Calculated properties

Task: estimate the B3LYP result for Bi<sub>2</sub>Si<sub>2</sub>O<sub>7</sub> in C2/m, no. 12.
Answer: computed band gap 3.9 eV

Measurements on Ga2AsP (alloy, F-43m) find a band gap of 2.0 eV (300 K).
Task: estimate the HSE result for Ga<sub>2</sub>AsP in Pmc2<sub>1</sub>, no. 26.
Answer: computed band gap 1.8 eV

Q: What does HSE give for Ba<sub>3</sub>AlHO<sub>4</sub> in I4/mcm, no. 140?
A: The computed band gap is 5.1 eV.

When LuVO4 (I41/amd) is measured, the optical gap is 3.76 eV (at an unstated temperature, by optical absorption, on a single crystal).
Q: What does HSE give for scheelite-type LuVO<sub>4</sub>?
A: The computed band gap is 4.3 eV.

Q: What does HSE give for CsK<sub>7</sub>Si<sub>8</sub> in P23, no. 195?
A: The computed band gap is 1.8 eV.

Q: What does HSE give for NaPrBiScO<sub>6</sub> in Pc, no. 7 (remark: 4f levels left out)?
A: The computed band gap is 3.6 eV.

Q: What does HSE give for Ba<sub>3</sub>SrTh<sub>4</sub>O<sub>12</sub> in R3c, no. 161?
A: The computed band gap is 5.2 eV.

Task: estimate the DD-RSH-CAM with spin-orbit coupling result for AlTe in P-3m1, no. 164.
Answer: computed band gap 1.7 eV

Q: What does r²SCAN+rVV10 give for Cu<sub>6</sub>BC<sub>5</sub>N<sub>2</sub> in P3m1, no. 156?
A: The computed band gap is 0.0 eV.

As measured, HfTiO4 (orthorhombic, Pbcn) has an optical gap of 3.42 eV (nanostructure, nanocrystalline sputtered film, allowed indirect transition, optical transmission).
Task: estimate the HSEsol result for HfTiO<sub>4</sub> in P2/c, no. 13.
Answer: computed band gap 4.9 eV

Q: What does r²SCAN give for Ho<sub>2</sub>ScHfB<sub>8</sub> in P6/mmm, no. 191 (remark: 4f levels left out)?
A: The computed band gap is 0.0 eV.

Task: estimate the DD-r²SCANH with spin-orbit coupling result for olivine-type Ca<sub>2</sub>GeO<sub>4</sub>.
Answer: computed band gap 7.2 eV

Q: What does HSE give for La<sub>2</sub>NSeF in P2<sub>1</sub>/m, no. 11?
A: The computed band gap is 2.9 eV.

Q: What does r²SCAN+U give for Cs<sub>8</sub>Fe<sub>8</sub>SnSi<sub>15</sub>O<sub>48</sub> in P1, no. 1?
A: The computed band gap is 3.6 eV.

Task: estimate the HSE result for Na<sub>4</sub>Sb<sub>2</sub>O<sub>5</sub> in P1, no. 1.
Answer: computed band gap 3.4 eV

Task: estimate the HSE result for Ni(BF<sub>4</sub>)F<sub>2</sub> in C2/m, no. 12.
Answer: computed band gap 1.0 eV

Q: What does HSEsol give for Ca<sub>5</sub>Ag<sub>12</sub>CdTe<sub>12</sub> in P-1, no. 2?
A: The computed band gap is 0.9 eV.

Q: What does r²SCAN give for ErHfN<sub>2</sub> in P6<sub>3</sub>/mmc, no. 194 (remark: 4f levels left out)?
A: The computed band gap is 0.0 eV.

Q: What does HSE give for CsAgThTe<sub>3</sub> in Cmcm, no. 63?
A: The computed band gap is 1.9 eV.

Q: What does r²SCAN give for CaNiPd<sub>4</sub>Zn<sub>4</sub> in P4/m, no. 83?
A: The computed band gap is 0.0 eV.

Task: estimate the r²SCAN result for HfZrSi2O8 in I-4m2.
Answer: computed band gap 5.3 eV

Q: What does HSE give for Ba<sub>5</sub>Ge<sub>2</sub>Te<sub>2</sub> in Cmce, no. 64?
A: The computed band gap is 0.8 eV.

Q: What does r²SCAN give for KBaVO<sub>3</sub>(SeO<sub>3</sub>) in Pbcm, no. 57?
A: The computed band gap is 2.2 eV.

Q: What does HSE give for CsPmTe2 in R-3m (remark: 4f levels left out)?
A: The computed band gap is 1.9 eV.

Task: estimate the HSE result for Sr2LaTaO6 in P21/c.
Answer: computed band gap 5.3 eV

Task: estimate the HSE result for Cd4TeSe3 in I-42m.
Answer: computed band gap 1.4 eV

Task: estimate the HSE result for Li<sub>3</sub>Mg<sub>2</sub>Be<sub>2</sub>Al<sub>3</sub>S<sub>10</sub> in P2<sub>1</sub>, no. 4.
Answer: computed band gap 5.1 eV

Task: estimate the r²SCAN result for Zn<sub>3</sub>ScN<sub>3</sub> in P-3m1, no. 164.
Answer: computed band gap 0.0 eV

Experiment gives In2Se3 (α) a band gap of 1.2 eV.
Q: What does r²SCAN+rVV10 give for In<sub>2</sub>Se<sub>3</sub> in P31m, no. 157 (non-spin-polarized)?
A: The computed band gap is 0.4 eV.

Q: What does HSE06+D3 give for GaAlSb<sub>2</sub> in R3m, no. 160?
A: The computed band gap is 1.2 eV.

Q: What does HSE give for CsNaCa<sub>2</sub>Re<sub>2</sub>O<sub>10</sub> in P2<sub>1</sub>/m, no. 11?
A: The computed band gap is 3.2 eV.

As measured, RhGe (P213) has a band gap of 0 eV (metallic, no gap).
Task: estimate the HSE result for RhGe in P21/c.
Answer: computed band gap 0.0 eV